Simulation summary

| compound | space group | case | theory | result | observed |
|---|---|---|---|---|---|
| HfO8Zr3 | #121 | -1.6% (110) biaxial strain | PBE | cell parameter a 5.105 Å; length of lattice vector c 10.37 Å; crystal density 7.137 g/cm³; average nearest-neighbour interatomic distance 2.072 Å; shortest Hf nearest-neighbour distance 2.054 Å; maximum distance from Hf to its first-shell neighbors 2.078 Å | - |
| Se3Te5W4 | #6 | +0.5% (001) biaxial strain | r2SCAN+D3(BJ) | cell parameter a 6.158 Å; cell length b 3.442 Å; length of lattice vector c 13.74 Å; crystal density 9.182 g/cm³; average nearest-neighbour interatomic distance 2.656 Å; shortest W nearest-neighbour distance 2.530 Å | - |
| Ge2TiZr | #10 | - | PBEsol | cell parameter a 3.044 Å; cell length b 3.759 Å; length of lattice vector c 6.116 Å; crystal density 6.910 g/cm³; average nearest-neighbour interatomic distance 2.652 Å; interaxial angle β in the conventional cell 102.4 degrees | - |
| Bi2Te | #129 | - | rev-vdW-DF2 | cell parameter a 3.945 Å; length of lattice vector c 12.16 Å; crystal density 9.571 g/cm³; average nearest-neighbour interatomic distance 3.220 Å | - |
| LaLuO2S | P3m1 | -0.75% biaxial strain in the (0001) plane | PBE | cell parameter a 3.935 Å; crystal density 5.752 g/cm³; average nearest-neighbour interatomic distance 2.235 Å; maximum distance from O to its first-shell neighbors 2.346 Å; lattice strain Δd/d0 of the (0001) planes 0.998 % | - |
| AlGa2InO6 | #146 | -4.5% (0001) biaxial strain | PBEsol | cell parameter a 4.850 Å; length of lattice vector c 14.14 Å; crystal density 6.524 g/cm³; average nearest-neighbour interatomic distance 1.894 Å; shortest O nearest-neighbour distance 1.867 Å; maximum distance from O to its first-shell neighbors 2.230 Å | - |
| SnSe2 | - | sheet | PBEsol | cell parameter a 3.798 Å; average nearest-neighbour interatomic distance 2.707 Å; thickness d from the bottommost to the topmost atom 3.173 Å; shortest Sn nearest-neighbour distance 2.707 Å; maximum distance from Sn to its first-shell neighbors 2.707 Å | - |
| CaIn2 | #194 | +2.4% (0001) biaxial strain | r2SCAN | cell parameter a 5.021 Å; length of lattice vector c 7.725 Å; crystal density 5.312 g/cm³; average nearest-neighbour interatomic distance 3.093 Å; shortest Ca nearest-neighbour distance 3.288 Å; maximum distance from Ca to its first-shell neighbors 3.862 Å | unstrained CaIn2 (CaIn2 type, P63/mmc): a = 4.895, c = 7.75 Å |
| CuFe2Sn2 | #51 | - | PBE | cell parameter a 5.227 Å; cell length b 4.349 Å; length of lattice vector c 7.222 Å | - |
| SnSb2Se2Te2 | R3m | - | rev-vdW-DF2 | cell parameter a 4.237 Å; length of lattice vector c 40.16 Å; crystal density 6.187 g/cm³; average nearest-neighbour interatomic distance 2.938 Å; shortest Se nearest-neighbour distance 2.842 Å; maximum distance from Se to its first-shell neighbors 3.239 Å | - |
| Co3Mn3Sn2 | #115 | -2.4% (001) biaxial strain | PBEsol | cell parameter a 3.635 Å; length of lattice vector c 7.895 Å; crystal density 9.216 g/cm³; average nearest-neighbour interatomic distance 2.571 Å; shortest Sn nearest-neighbour distance 2.570 Å; maximum distance from Sn to its first-shell neighbors 2.710 Å | - |
| CoFe2Ni | #187 | - | PBEsol | cell parameter a 2.453 Å; length of lattice vector c 8.114 Å; crystal density 9.004 g/cm³; average nearest-neighbour interatomic distance 2.453 Å | - |
| BaCu2Se4Sn | #40 | -1% (001) biaxial strain | PBE | cell parameter a 11.12 Å; cell length b 11.34 Å; length of lattice vector c 6.897 Å; crystal density 5.342 g/cm³; average nearest-neighbour interatomic distance 2.590 Å; shortest Sn nearest-neighbour distance 2.593 Å | BaCu2Se4Sn (Ama2): a = 11.121, b = 11.237, c = 6.753 Å (298 K, diffraction, on the paper's own axes); unstrained BaCu2Se4Sn (orthorhombic, Ama2): density 5.501 g/cm³ (calculated from X-ray cell) |
| Cs2ClBr | P4/mmm | +3.6% biaxial strain in the (001) plane | PBEsol | cell parameter a 4.303 Å; length of lattice vector c 8.201 Å; crystal density 4.169 g/cm³; average nearest-neighbour interatomic distance 3.651 Å; shortest Cs nearest-neighbour distance 3.632 Å; maximum distance from Cs to its first-shell neighbors 4.303 Å | - |
| GeNi4Si3 | #146 | - | r2SCAN | cell parameter a 6.360 Å; length of lattice vector c 7.903 Å; crystal density 7.046 g/cm³; average nearest-neighbour interatomic distance 2.352 Å; shortest Ge nearest-neighbour distance 2.404 Å; maximum distance from Ge to its first-shell neighbors 2.466 Å | - |
| GaInSeTe | #8 | -1.5% (100) biaxial strain | PBEsol | cell parameter a 17.96 Å; cell length b 4.090 Å; length of lattice vector c 8.102 Å; crystal density 6.713 g/cm³; average nearest-neighbour interatomic distance 2.828 Å; shortest Ga nearest-neighbour distance 2.763 Å | - |
| Ca2TiGeN4 | I-4 | -2% biaxial strain in the (001) plane | PBEsol | cell parameter a 5.266 Å; length of lattice vector c 7.959 Å; crystal density 3.862 g/cm³; average nearest-neighbour interatomic distance 2.002 Å; shortest Ti nearest-neighbour distance 1.911 Å; maximum distance from Ti to its first-shell neighbors 1.911 Å | - |
| GeO4Si | #14 | - | r2SCAN | cell parameter a 5.105 Å; cell length b 4.308 Å; length of lattice vector c 5.105 Å; crystal density 5.334 g/cm³; average nearest-neighbour interatomic distance 1.783 Å; interaxial angle β in the conventional cell 114.0 degrees | - |
| Ge2O8PbSi | #44 | at a pressure of 4 GPa | LDA | cell parameter a 6.208 Å; cell length b 6.376 Å; length of lattice vector c 5.905 Å; crystal density 7.225 g/cm³; average nearest-neighbour interatomic distance 1.836 Å; average Pb-site bond length (6 nearest neighbors) 2.073 Å | - |
| AlBi2FeO6 | #146 | - | PBEsol | cell parameter a 5.474 Å; length of lattice vector c 13.55 Å; crystal density 8.451 g/cm³; average nearest-neighbour interatomic distance 1.996 Å; shortest Fe nearest-neighbour distance 1.944 Å; maximum distance from Fe to its first-shell neighbors 2.139 Å | - |
| Al7As5P2 | #160 | -0.5% (0001) biaxial strain | PBE | cell parameter a 3.988 Å; length of lattice vector c 68.86 Å; crystal density 3.285 g/cm³; average nearest-neighbour interatomic distance 2.432 Å; shortest P nearest-neighbour distance 2.387 Å; maximum distance from P to its first-shell neighbors 2.421 Å | - |
| HfN4Nb2Ta | #10 | at a pressure of 7.5 GPa | r2SCAN | cell parameter a 5.385 Å; cell length b 3.115 Å; length of lattice vector c 5.399 Å; crystal density 11.69 g/cm³; average nearest-neighbour interatomic distance 2.184 Å; shortest Hf nearest-neighbour distance 2.181 Å | - |
| Ga4Te2SeS | - | sheet, +1% uniaxial strain along a shortest lattice vector | PBEsol | cell parameter a 3.902 Å; cell length b 6.625 Å; average nearest-neighbour interatomic distance 2.459 Å; thickness d from the bottommost to the topmost atom 5.156 Å; shortest Te nearest-neighbour distance 2.631 Å; maximum distance from Te to its first-shell neighbors 2.664 Å | - |
| Hf2S4Se3TeTi2 | - | 2D slab, uniaxially strained by +1.5% along a shortest lattice vector | r2SCAN | cell parameter a 7.372 Å; cell length b 12.53 Å; average nearest-neighbour interatomic distance 2.507 Å; thickness d from the bottommost to the topmost atom 3.375 Å; shortest Ti nearest-neighbour distance 2.418 Å; maximum distance from Ti to its first-shell neighbors 2.761 Å | - |
| Hf4AgCu | C2/m | -2% uniaxial strain along [001] | PBEsol | cell parameter a 11.88 Å; cell length b 3.168 Å; length of lattice vector c 6.224 Å; crystal density 13.00 g/cm³; average nearest-neighbour interatomic distance 2.867 Å; shortest Cu nearest-neighbour distance 2.849 Å | - |
| h-BN | #194 | +1.6% uniaxial strain parallel to [1-100] | rev-vdW-DF2 | cell parameter a 2.538 Å; length of lattice vector c 6.553 Å; crystal density 2.277 g/cm³; average nearest-neighbour interatomic distance 1.454 Å; shortest N nearest-neighbour distance 1.454 Å; maximum distance from N to its first-shell neighbors 1.467 Å | unstrained BN (h-BN, P63/mmc): density 2.27 g/cm³; unstrained BN (hexagonal, graphite-like, P63/mmc): a = 2.504, c = 6.674 Å |
| NbS4W | #187 | - | rVV10 | cell parameter a 3.292 Å; length of lattice vector c 12.34 Å; crystal density 5.808 g/cm³; average nearest-neighbour interatomic distance 2.471 Å | - |
| 4H-Ge | - | +2.25% (0001) biaxial strain | PBE | cell parameter a 4.167 Å; length of lattice vector c 13.23 Å; crystal density 4.848 g/cm³; average nearest-neighbour interatomic distance 2.509 Å; shortest Ge nearest-neighbour distance 2.495 Å; maximum distance from Ge to its first-shell neighbors 2.535 Å | unstrained Ge (4-layer polytype, P63/mmc): a = 3.99, c = 13.107 Å (powder X-ray diffraction refinement); unstrained Ge (fcc, Fd-3m): density 5.32 g/cm³ (293 K) |
| GaInO3 | #8 | +2% uniaxial strain parallel to [010] | PBE | cell parameter a 12.76 Å; cell length b 3.341 Å; length of lattice vector c 6.136 Å; crystal density 6.023 g/cm³; average nearest-neighbour interatomic distance 1.964 Å; shortest O nearest-neighbour distance 1.894 Å | - |
| AsGaIn2Y2 | #38 | at a pressure of 1.5 GPa | PBE | cell parameter a 5.987 Å; cell length b 4.435 Å; length of lattice vector c 10.36 Å; crystal density 6.664 g/cm³; average nearest-neighbour interatomic distance 2.949 Å; shortest As nearest-neighbour distance 2.953 Å | - |
| CrLa2NiO6 | #148 | - | PBEsol | cell parameter a 5.492 Å; length of lattice vector c 13.05 Å; crystal density 7.082 g/cm³; average nearest-neighbour interatomic distance 2.018 Å | - |
| Ir3LaSi2 | #191 | at a pressure of 7.5 GPa | r2SCAN | cell parameter a 5.565 Å; length of lattice vector c 3.635 Å; crystal density 13.15 g/cm³; average nearest-neighbour interatomic distance 2.557 Å; shortest Si nearest-neighbour distance 2.426 Å; maximum distance from Si to its first-shell neighbors 2.426 Å | - |